Computed values

HfS2 (space group R-3m) | rev-vdW-DF2 | atomic volume: 22.5 Å³/atom
ScIn₃Ga₄O₁₂ (scandium indium gallium oxide) (space group No. 12) | MACE-MPA-0 (machine-learned potential) | atomic volume: 11.8 Å³/atom
Sb₄As₂TeS₃ (space group No. 8) | r2SCAN+D3(BJ) | atomic volume: 26.0 Å³/atom
Cd₄SiGeSe₈ (space group No. 38) | PBEsol | atomic volume: 27.5 Å³/atom
Lu₆TeO₁₂ (space group No. 148) | rev-vdW-DF2 | atomic volume: 13.0 Å³/atom
Y₂Lu₂As₂SbBi (space group No. 10) | PBEsol | atomic volume: 25.7 Å³/atom
Ti₆NbBi intermetallic (space group No. 38) | HSE06 | atomic volume: 18.0 Å³/atom
Sn₂PtSe₂S₄ (space group No. 8) | rev-vdW-DF2 | atomic volume: 22.6 Å³/atom
BaMo3Te3 (space group P63/m) | r2SCAN+D3(BJ) | atomic volume: 25.8 Å³/atom
LaYSc2Zn2In2 (space group P-4m2) | HSE06 | atomic volume: 24.2 Å³/atom
Ag₂GeSTe₂ (space group No. 36) | HSE06 | atomic volume: 28.2 Å³/atom
Cs3Te2Se2 (space group P-1) | PBEsol | atomic volume: 44.7 Å³/atom
Ag16SiGe (space group C2/m) | r²SCAN | atomic volume: 17.1 Å³/atom
Zr₃RuRh₂ intermetallic (space group No. 164) | r²SCAN | atomic volume: 17.5 Å³/atom
scandium thiophosphate (space group No. 2) | HSE06+D3 | atomic volume: 22.5 Å³/atom
RbCaVCl₆ (rubidium calcium vanadium chloride) (space group No. 149) | r²SCAN | atomic volume: 31.1 Å³/atom
FeTaO4 (space group C2/m) | r²SCAN | atomic volume: 12.8 Å³/atom
V₂Mn₃Al intermetallic (space group No. 123) | PBEsol | atomic volume: 11.7 Å³/atom
BaCaAu₂ intermetallic (space group No. 225) | PBEsol | atomic volume: 26.8 Å³/atom
Cd₂ZnS₃ (cadmium zinc sulfide) (space group No. 186) | r²SCAN | atomic volume: 23.4 Å³/atom
Fr4ZrTe4 (space group Fmm2) | PET-MAD-S 1.6 (machine-learned potential) | atomic volume: 53.3 Å³/atom
Mn₂FePd₃Ni₃ intermetallic (space group No. 155) | r²SCAN (remark: not the ground state) | atomic volume: 13.1 Å³/atom
LaY₃Co₂In₂ intermetallic (space group No. 8) | PBEsol | atomic volume: 23.5 Å³/atom
Ag3Cl5 (space group C2/m) | PET-OMat-S (machine-learned potential) (remark: doubtful: it relaxed to a cell whose proportions differ from the given one's by over 8%) | atomic volume: 27.0 Å³/atom
Cd₂ZnHgSe₂Te₂ (space group No. 8) | MACE-MPA-0+D3(BJ) (machine-learned potential) | atomic volume: 30.5 Å³/atom
CsLiCu₂Br₄ (cesium lithium copper bromide) (space group No. 23) | MACE-MPA-0+D3(BJ) (machine-learned potential) | atomic volume: 31.3 Å³/atom
Mg₇In₂ intermetallic (space group No. 162) | PBEsol | atomic volume: 22.7 Å³/atom
HfTaGaC (hafnium tantalum gallium carbide) (space group No. 164) | r²SCAN | atomic volume: 15.1 Å³/atom
MgHg2ZnS4 (space group R3m) | SevenNet-l3i5 (machine-learned potential) | atomic volume: 24.3 Å³/atom
InGa₄As₄Sb (space group No. 8) | r²SCAN | atomic volume: 25.0 Å³/atom
CsRbPdS₂ (cesium rubidium palladium sulfide) (space group No. 44) | HSE06 | atomic volume: 28.1 Å³/atom
zirconium oxide (space group No. 60) | HISS | atomic volume: 12.3 Å³/atom [experiment: ZrO2 (P21/c): volume = 11.70 Å³/atom (diffraction)]